DFT results

Calculations on Ru7Pt [Fmm2] (-1% uniaxial strain along [010]) with PET-MAD-S 1.6 (machine-learned potential) yield a V/N of 13.7 Å^3/atom.

With r2SCAN meta-GGA, we obtain for Cu3SbS4 [P-43m] (P-42m order) (remark: doubtful: a label or description may not fit the structure that was computed) a V/N of 19.4 Å^3/atom. As measured, Cu3SbS4 (I-42m) has a volume of 19.49 Å³/atom (diffraction).

Calculations on Mg6S5Te [C2] with r2SCAN meta-GGA yield a V/N of 24.3 Å^3/atom.

With MS0, we obtain for β-tin [I4₁/amd] a V/N of 26.9 Å^3/atom. When it is measured, the volume is 27.06 Å³/atom (298 K, diffraction).

Calculations on DyNbO4 [C2/c] with r2SCAN meta-GGA yield a V/N of 12.4 Å^3/atom.

Calculations on corundum-type Ti2O3 [R-3c] with r2SCAN meta-GGA yield a V/N of 10.4 Å^3/atom. Measurements on Ti2O3 (R-3c) find a volume of 10.53 Å³/atom (diffraction).

With vdW-DF-C09, we obtain for monoclinic Cd₅Se₃Te₂ [C2/m] (pressure: 1.5 GPa) a V/N of 24.0 Å^3/atom.

With HSE06 hybrid DFT, we obtain for Li2Ta2SeTe3 [P3m1] a V/N of 21.1 Å^3/atom.

Calculations on tetragonal Mn-Fe-Co-Ni compound MnFe₄Co₄Ni [P4mm] (-3% axial strain in the [110] direction) with MEAM (force field) yield a V/N of 11.5 Å^3/atom.

Calculations on rhombohedral cadmium tin telluride CdSn₃Te₄ [R3̄m] with r2SCAN meta-GGA yield a V/N of 31.2 Å^3/atom.

Calculations on tetragonal Al₄InAs₄Sb [I4̄m2] with MACE-MPA-0 (machine-learned potential) yield a V/N of 25.7 Å^3/atom.

Calculations on rhombohedral Pb₄GeS₂Se₃ [R3̄m] ((112̄0)-plane biaxial strain: -0.5%) with SevenNet-l3i5 (machine-learned potential) yield a V/N of 27.3 Å^3/atom.

With r2SCAN meta-GGA, we obtain for orthorhombic Ti₃Zr₃C₂N₄ [Pmm2] (-2.4% axial strain in the [010] direction) a V/N of 11.0 Å^3/atom.

With DFT (PBEsol), we obtain for tetragonal tantalum cobalt nickel silicide Ta₂Co₃NiSi₄ [P4̄m2] a V/N of 12.5 Å^3/atom.

Calculations on trigonal strontium tin telluride SrSn₂Te₃ [P3̄m1] with r2SCAN meta-GGA yield a V/N of 34.5 Å^3/atom.

Calculations on monoclinic Si₃Se₄ [C2/m] with PET-OMAD-S (machine-learned potential) yield a V/N of 20.1 Å^3/atom.

Calculations on trigonal titanium platinum sulfide Ti₂PtS₆ [P3̄m1] with vdW-DF3-opt1 yield a V/N of 18.6 Å^3/atom.

Calculations on orthorhombic SnBrI [Pnma] ((001)-plane biaxial strain: +0.5%) with rVV10 yield a V/N of 34.9 Å^3/atom.

With PET-OMat-S (machine-learned potential), we obtain for hexagonal ZnMgSSe [P6₃mc] a V/N of 23.4 Å^3/atom.

Calculations on Mg2ZnAl [Amm2] with DFT-LDA yield a V/N of 17.9 Å^3/atom.

Calculations on tetragonal Ti-Fe-Ga compound Ti₃Fe₄Ga [P4/mmm] ((001)-plane biaxial strain: +1.5%) with TM yield a V/N of 12.6 Å^3/atom.

Calculations on orthorhombic Sn₂Cs₄Cl₄IBr₃ [Amm2] with DFT (PBEsol) yield a V/N of 39.2 Å^3/atom.

Calculations on tetragonal francium sodium lithium selenide Fr₂NaLiSe₂ [P4̄m2] (+3% axial strain in the [100] direction) with r2SCAN meta-GGA yield a V/N of 33.2 Å^3/atom.

Calculations on A15 Nb₃Si with DFT (PBEsol) yield a V/N of 16.1 Å^3/atom. In the lab, Nb3Si (Pm-3m) shows a volume of 18.79 Å³/atom (diffraction).

With DFT (PBEsol), we obtain for orthorhombic CoB (cobalt monoboride) [Pnma] ((100)-plane biaxial strain: -0.75%) a V/N of 7.5 Å^3/atom. When unstrained CoB (Pnma) is measured, the volume is 7.86 Å³/atom (diffraction).

With PET-MAD-S 1.6 (machine-learned potential), we obtain for ScTa2Sn4 [I4/mmm] a V/N of 21.6 Å^3/atom.

With PET-OMat-S (machine-learned potential), we obtain for LiAuBi2Se4 [P2/m] a V/N of 25.3 Å^3/atom.

Calculations on orthorhombic Pd-Cu compound PdCu₄ [Immm] with HSE06 hybrid DFT yield a V/N of 12.7 Å^3/atom. In experiments on PdCu4 (P42/m), the volume is 12.44 Å³/atom (diffraction).

With DFT (PBEsol), we obtain for Ta2Nb2GeP7 [P1] a V/N of 15.9 Å^3/atom.

Calculations on hexagonal Nb-Ni compound Nb₄Ni₃ [P6/mmm] with PET-OMat-S (machine-learned potential) yield a V/N of 15.0 Å^3/atom.

With r2SCAN meta-GGA, we obtain for tetragonal strontium ruthenium sulfide Sr₂RuS₄ [I4/mmm] (pressure: 2 GPa) a V/N of 22.2 Å^3/atom.

Calculations on Nb2MoWSe8 [Pm] (-2% biaxial strain in the (001) plane) with GFN1-xTB (tight binding) (remark: doubtful: it relaxed to a cell whose proportions differ from the given one's by over 8%) yield a V/N of 17.8 Å^3/atom.